DFT results

According to PBEsol, TiNbSiC (No. 187) has a min. optical phonon freq. at Γ (imag. as negative) of 107.3 cm^-1, a phonon resistivity ρph perpendicular to c at T = 300 K of 23.83 uOhm cm, a ρph(300 K) along c of 33.34 uOhm cm, an electron-phonon coupling parameter of 0.505 and a 300 K electron mean free path of 5.163 nm.
At the PBEsol level, ordered ScTe₀.₅Se₀.₅ (No. 160) shows an average volume per atom of 22 Å³/atom.
According to r2SCAN+D3(BJ), Y₄AuZn₂Al (No. 166) has a calculated band gap Eg of 0.0 eV.
According to optB88-vdW, ordered Ga₀.₅In₀.₅S₀.₅Se₀.₅ (No. 160) (fixed ScInSSe cell) has a density of electronic states g(E) within roughly 0.2 eV on either side of the Fermi level of 0.073 states/eV per atom.
According to HSE06, ordered ZnS₀.₂₅Se₀.₇₅ (No. 156) ((0001) in-plane biaxial strain of -0.5%) has a calculated band gap Eg of 2.5 eV.
According to PBEsol, Ba₂TiTaO₆ (No. 225) has an average volume per atom of 13 Å³/atom.
Experimentally, BaSi2 (orthorhombic, Pnma) has a highest zone-centre phonon of 486 cm⁻¹ (film, Raman microscopy). According to r2SCAN, SrSi2-type BaSi₂ ((001) in-plane biaxial strain of -1.2%) (remark: without LO-TO splitting) has a highest phonon wavenumber at q = 0 (without LO–TO splitting) of 363 cm^-1.
According to LDA, VO (No. 129) ([100], [001] shear strain component = +2.25%) (remark: without LO-TO splitting) has a highest phonon wavenumber at q = 0 (without LO–TO splitting) of 487 cm^-1.
In experiments on Fe3Se4 (ordered NiAs type, C2/m) at ambient pressure, the saturation moment per atom is 0.0986 μB. At the LDA level, Fe₃Se₄ (No. 227) (under 5 GPa pressure) (remark: doubtful) shows a net spin moment of 0.1 μB per atom.
At the MS-PBEl level, Zr5Li (P4/mmm) shows a formation energy from the elements of 0.1 eV per atom.
At the HSE06 level, AgHgSc₂Au₄Si₄ (No. 44) shows a formation energy from the elements of -0.3 eV per atom.
According to r2SCAN+rVV10, In₂MnZnF₆ (No. 225) has a formation energy from the elements of -2.4 eV per atom.
At the PBEsol level, WTiRuNi (No. 47) shows a formation energy from the elements of -0.2 eV per atom.
At the SevenNet-0 (machine-learned potential) level, In₅NP₄ (No. 160) (uniaxially strained by -1.5% along [0001]) shows an average volume per atom of 24 Å³/atom.
At the PBEsol level, Rb2Cu2HfS4 (C222) shows a static dielectric constant κ of 9.
At the TM level, Cd₂HfSnO₆ (No. 146) ((0001) in-plane biaxial strain of +3%) shows a calculated min. direct gap of 1.718 eV.
At the PBEsol level, Ti₂TaPb (No. 123) shows an average volume per atom of 18 Å³/atom.
At the PET-OMat-S (machine-learned potential) level, Pb3SnSeS3 (Cm) shows a highest zone-center phonon frequency of the computed cell of 206.3 cm^-1 and a mixing enthalpy with respect to C2/m Pb₃SnS₄ and C2/m Pb₃SnSe₄ of 5.181 meV atom⁻¹.
According to HISS, ZrPt2In (Pmmm) has a density of electronic states g(E) within roughly 0.2 eV on either side of the Fermi level of 0.377 states/eV per atom and an average Fermi velocity of 5.650 10⁵ m/s.
According to r2SCAN, RbIrTe₂ (No. 194) (fixed CsIrTe₂ cell) has an average nearest-neighbour interatomic distance of 2.973 Å and a mean distance between the rubidium site and the 6 closest atoms of 3.727 Å.
At the r2SCAN level, SrPt₃Tl₂ (No. 191) (remark: without LO-TO splitting) shows a highest phonon wavenumber at q = 0 (without LO–TO splitting) of 172 cm^-1.
At the PBEsol level, TiVNb₆ (No. 123) (fixed TiVMo₆ cell) shows a density of electronic states g(E) within roughly 0.2 eV on either side of the Fermi level of 1.461 states/eV per atom.
As measured, BN (hexagonal, AA' stacking, P63/mmc) has a highest zone-centre phonon of 1366 cm⁻¹ (Raman spectroscopy). According to rVV10, BN (No. 42) (remark: without LO-TO splitting) has a highest phonon wavenumber at q = 0 (without LO–TO splitting) of 1325 cm^-1.
According to OFR2, TiNbMo (No. 74) (remark: doubtful: it includes the strain energy of another functional's geometry) has a formation energy from the elements of 0.1 eV per atom.
According to optB86b-vdW, Ga3AlPAs3 (Pmm2) (-1.5% biaxial strain in the (001) plane) has an elastic strain energy of 3.728 meV atom⁻¹ and an average in-plane stress (σxx + σyy)/2 (tensile > 0) of -1.800 GPa.
At the rVV10 level, I₄BrF₃ (No. 44) shows a hole effective mass (harmonic mean over directions) of 1.055 m₀, a G_VRH of 4.47 GPa, a polycrystalline Young's modulus (Hill) of 12.05 GPa, a highest zone-center phonon frequency of the computed cell of 392.5 cm^-1, a mixing enthalpy with respect to Cmcm IBr and Cmcm IF of -12.62 meV atom⁻¹ and a Poisson's ratio (Voigt–Reuss–Hill average) of 0.347.
At the r2SCAN level, BaPt₂Cu₃ (No. 191) shows an average volume per atom of 18 Å³/atom.
At the HISS level, YScSb₂O₈ (No. 119) shows an electron band mass of 0.47 m₀.
According to PET-OMat-S (machine-learned potential), ordered Zr₀.₅Ti₀.₂₅Hf₀.₂₅N (No. 156) has a formation energy from the elements of -1.7 eV per atom.
According to PET-OMat-S (machine-learned potential), PbZnSn2Sb4 (I-4) (at 4.5 GPa) (remark: without LO-TO splitting) has a highest phonon wavenumber at q = 0 (without LO–TO splitting) of 197 cm^-1.
At the r2SCAN+D3(BJ)-ATM level, SrGeAs₂O₈ (No. 12) (fixed SrGeP₂O₈ cell) shows an average high-frequency dielectric constant of 3.158 and a long-wavelength index of refraction (isotropic average) of 1.777.
At the OFR2 level, TaW₃Mo₄ (No. 47) ((100) in-plane biaxial strain of -1.5%) shows a density of electronic states g(E) within roughly 0.2 eV on either side of the Fermi level of 0.498 states/eV per atom.